Simulation summary

SevenNet-0 (machine-learned potential) run on Mg2Zn3O5 [R3m] (remark: without LO-TO splitting) finished: ω_max(Γ) = 613 1/cm
SevenNet-l3i5+D3(BJ) (machine-learned potential) run on hexagonal InGaTe2 [P63mc] (remark: without LO-TO splitting) finished: ω_max(Γ) = 229 1/cm
SevenNet-0 (machine-learned potential) run on monoclinic CdSnO3 [Cm] (remark: without LO-TO splitting) finished: ω_max(Γ) = 607 1/cm
DFT-PBEsol run on NiSi [Pmmn] (remark: without LO-TO splitting) finished: ω_max(Γ) = 416 1/cm; vs expt.: NiSi (Pnma): highest zone-centre phonon 398 cm⁻¹ (film, Raman scattering at room temperature)
PET-OMat-S (machine-learned potential) run on tetragonal ScLi2 [I4/mmm], cell parameters taken from ScAg2 (remark: without LO-TO splitting) finished: ω_max(Γ) = 388 1/cm
PET-MAD-S 1.6+D3(BJ) (machine-learned potential) run on tetragonal BaBiS2F [P4/nmm] (remark: without LO-TO splitting) finished: ω_max(Γ) = 377 1/cm
PET-OMat-S (machine-learned potential) run on ZnVCrO4 [Imma] (remark: without LO-TO splitting) finished: ω_max(Γ) = 636 1/cm
PBE+D3(BJ) run on hexagonal Al2SeS [P-6m2], (0001) plane strained biaxially by +1.5% (remark: without LO-TO splitting) finished: ω_max(Γ) = 475 1/cm
PET-OMat-S (machine-learned potential) run on rhombohedral CaTlScN2 [R3m] (remark: without LO-TO splitting) finished: ω_max(Γ) = 533 1/cm
SevenNet-0 (machine-learned potential) run on wurtzite GaN [P63mc], at 2.5 GPa (remark: without LO-TO splitting) finished: ω_max(Γ) = 639 1/cm; vs expt.: GaN (P63mc) at ambient pressure: highest zone-centre phonon 692 cm⁻¹ (300 K, inelastic x-ray scattering)
DFT-PBE run on WGe2 [I4/mmm], +1% biaxial strain in the (100) plane, other dimensions held (remark: without LO-TO splitting) finished: ω_max(Γ) = 251 1/cm
DFT-PBE run on tetragonal CTiO4 [I41/amd] (remark: without LO-TO splitting) finished: ω_max(Γ) = 976 1/cm
DFT (LDA) run on GeBiSbS4 [I-4m2] (remark: without LO-TO splitting) finished: ω_max(Γ) = 231 1/cm
SevenNet-l3i5 (machine-learned potential) run on trigonal Li2ClBr [P3m1] (remark: without LO-TO splitting) finished: ω_max(Γ) = 369 1/cm
DFT-PBEsol run on orthorhombic Si3Ge5 [Pmm2], (100) plane strained biaxially by +1.5% (remark: without LO-TO splitting) finished: ω_max(Γ) = 442 1/cm
DFT-PBEsol run on RbCl [Pm-3m], +1% biaxial strain in the (110) plane, other dimensions held (remark: without LO-TO splitting) finished: ω_max(Γ) = 99 1/cm; vs expt.: RbCl (Fm-3m): highest zone-centre phonon 118 cm⁻¹ (film, far-infrared transmission)
PET-OMat-S (machine-learned potential) run on cubic Mo4GaTe8 [F-43m] (remark: without LO-TO splitting) finished: ω_max(Γ) = 269 1/cm
MACE-MPA-0+D3(BJ) (machine-learned potential) run on trigonal LaInTe3 [P3m1] (remark: without LO-TO splitting) finished: ω_max(Γ) = 180 1/cm
DFT-PBEsol run on tetragonal Pb2TiRuO6 [P4/mmm] (remark: without LO-TO splitting) finished: ω_max(Γ) = 683 1/cm
PET-OMat-S (machine-learned potential) run on tetragonal Re6InGeC2 [P4/mmm] (remark: without LO-TO splitting) finished: ω_max(Γ) = 812 1/cm
SevenNet-l3i5+D3(BJ) (machine-learned potential) run on rhombohedral K2ClBr [R-3m], [11-20] axis strained uniaxially by +3% (remark: without LO-TO splitting) finished: ω_max(Γ) = 144 1/cm
DFT-PBE run on wurtzite ZnSe (remark: without LO-TO splitting) finished: ω_max(Γ) = 201 1/cm; vs expt.: ZnSe (zinc blende, F-43m): highest zone-centre phonon 205 cm⁻¹ (powder, 300 K, Raman scattering)
DFT-PBEsol run on hexagonal ScGa3C3 [P-6m2] (remark: without LO-TO splitting) finished: ω_max(Γ) = 603 1/cm
EAM (force field) run on orthorhombic FeCoNi2 [Pmma] (remark: without LO-TO splitting) finished: ω_max(Γ) = 311 1/cm
DFT-PBE run on cubic SrCl2, +1.5% [110]/[001] shear strain (remark: without LO-TO splitting) finished: ω_max(Γ) = 173 1/cm
DFT-PBEsol run on cubic MoVSi [F-43m] (remark: without LO-TO splitting) finished: ω_max(Γ) = 286 1/cm
DFT-PBEsol run on GaP, (110) biaxial strain, ε∥ = +2%, ε⊥ = 0 (remark: without LO-TO splitting) finished: ω_max(Γ) = 343 1/cm; vs expt.: unstrained GaP (F-43m): highest zone-centre phonon 364.8 cm⁻¹ (far-infrared ellipsometry)
MACE-MPA-0 (machine-learned potential) run on tetragonal Sr2HfRuO6 [I4/m] (remark: without LO-TO splitting) finished: ω_max(Γ) = 730 1/cm
DFT-PBE run on cubic Ca3CdF8 [Pm-3m] (remark: without LO-TO splitting) finished: ω_max(Γ) = 380 1/cm
DFT (r2SCAN) run on α-BeSO4 (remark: without LO-TO splitting) finished: ω_max(Γ) = 1136 1/cm
PBE+D3(BJ) run on As [Cmce], +1.5% uniaxial strain along [001] (remark: without LO-TO splitting) finished: ω_max(Γ) = 254 1/cm; vs expt.: unstrained As (orthorhombic black-phosphorus type, Cmce): highest zone-centre phonon 257.9 cm⁻¹ (polarised Raman spectroscopy)
Tersoff (force field) run on orthorhombic GeSi7 [Amm2], at 1.5 GPa (remark: without LO-TO splitting) finished: ω_max(Γ) = 539 1/cm